First-principles data

Calculations on BaAl<sub>2</sub>O(BO<sub>3</sub>)<sub>2</sub> (Cm) (no spin) with r2SCAN yield a formation energy of -3.04 eV/atom.

With r²SCAN+rVV10, we obtain for SrEuSiO<sub>4</sub> (P-3m1) a formation energy of -3.21 eV/atom.

With r2SCAN, we obtain for Mn<sub>4</sub>Ni<sub>4</sub>PtSn intermetallic (R-3m) a formation energy of -0.33 eV/atom.

With PBEsol, we obtain for Ti2Co (I4/mcm) a formation energy of -0.28 eV/atom.

With PBE, we obtain for CeOs<sub>2</sub>Si<sub>2</sub> (cerium osmium silicide) (I4/mmm) a formation energy of -0.70 eV/atom.

Calculations on tetraphosphorus heptaoxide (P-1) with r²SCAN+D4 yield a formation energy of -1.79 eV/atom.

With HSE06+D3, we obtain for Bi2O3 (P31c) a formation energy of -1.15 eV/atom. Measurements on Bi2O3 (monoclinic, P21/c) find a formation enthalpy of -574 kJ/mol (298 K).

Calculations on CsCl-type PdIn with PBE yield a formation energy of -0.49 eV/atom. Experiment gives it a formation enthalpy of -122.8 kJ/mol (powder, 320 K, liquid-tin solution calorimetry).

With r2SCAN, we obtain for scheelite-type KLaMo<sub>2</sub>O<sub>8</sub> (I-4) a formation energy of -2.64 eV/atom.

Calculations on Mg<sub>2</sub>MnMoO<sub>6</sub> (magnesium manganese molybdenum oxide) (R3) with r²SCAN+U+rVV10 yield a formation energy of -2.42 eV/atom.

With r²SCAN+U, we obtain for NiS<sub>2</sub>O<sub>7</sub> (C2) a formation energy of -1.42 eV/atom.

Calculations on Rb<sub>3</sub>CoS<sub>3</sub> (rubidium cobalt sulfide) (C2/m) with r2SCAN yield a formation energy of -1.05 eV/atom.

With r²SCAN+D4, we obtain for MoTeS (I-4m2) a formation energy of -0.61 eV/atom.

Calculations on Rb<sub>2</sub>PdC<sub>2</sub> (rubidium palladium carbide) (P-3m1) with r2SCAN yield a formation energy of -0.04 eV/atom.

Calculations on AgAuTe (silver gold telluride) (Pc) with r²SCAN+rVV10 yield a formation energy of -0.07 eV/atom.

Calculations on PrRhAs (praseodymium rhodium arsenide) (I4<sub>1</sub>md) with r2SCAN yield a formation energy of -1.23 eV/atom.